Formula  Space group  Method  Remark  Formation energy [eV per atom]  measured
calcium molybdate (CaMoO₄)  P4/nbm  r2SCAN  -  -2.75  CaMoO4 (I41/a): formation enthalpy -1546 kJ/mol, or -2.671 eV/atom (298 K, Kubaschewski's thermochemical tables)
Ru₂NiPdSi₂  P4/mmm  rMS-RPBEl  -  -0.31  -
Pt₃Au₇  Amm2  r2SCAN  -  0.04  -
MgIn₂SnAs₄  P1  AM05  doubtful: it includes the strain energy of another functional's geometry  -0.23  -
Au₂Pb₃  P6₃/mmc  HSE06  -  -0.05  -
Ru3AlCo3  R3m  r2SCAN  not the ground state; doubtful  0.05  -
Hf₃Zr₃FeBi₂  P6̄2m  TPSS  doubtful: it includes the strain energy of another functional's geometry  -0.33  -
chalcopyrite silver indium telluride  -  PET-OMAD-S+D3(BJ) (machine-learned potential)  -  -0.10  formation enthalpy -115 kJ/mol, or -0.298 eV per atom (at 298 K, by electromotive force measurements)
Mg3Sn3Se2Te4  C2/m  r2SCAN  doubtful: it includes the strain energy of another functional's geometry  -0.67  -
Ni3Zn3Ga2  Pmmm  r2SCAN  -  -0.22  -
Ba2Ir2Al7In  P2/m  mBEEF  doubtful: it includes the strain energy of another functional's geometry  -0.53  -
TaIr2In  P4/mmm  RPA@PBEsol  doubtful: it includes the strain energy of another functional's geometry  -0.34  -
MnPt2Sb  Fm-3m  LDA  doubtful: it includes the strain energy of another functional's geometry  -0.03  -
Mg4Zn4S7Se  P3m1  PET-OMat-S+D3(BJ) (machine-learned potential)  -  -1.13  -
lithium hexafluorogermanate (Li₂GeF₆)  R3  HSE06  -  -2.84  -
HgInSbSe  R3m  HSE06  doubtful: it includes the strain energy of another functional's geometry  -0.29  -
Ru₆Zn₅Sn  Cmmm  r2SCAN  -  0.07  -
TaNbRu₂Ir₄  Pmm2  r2SCAN  -  -0.57  -
Zn3Se2Te  P3m1  OFR2  -  -0.64  -
CdMg₄O₅  I4/mmm  HSE06  doubtful: it includes the strain energy of another functional's geometry  -2.40  -
AlB₃N₄  Amm2  r2SCAN  -  -1.10  -
RbAuTeSe₂  C2/c  PBEsol+D3(BJ)  doubtful: it includes the strain energy of another functional's geometry  -0.37  -
Pt₇Ir  Fm3̄m  PBEsol  -  0.04  -
NdScOS₂  P4/nmm  r2SCAN  -  -2.63  -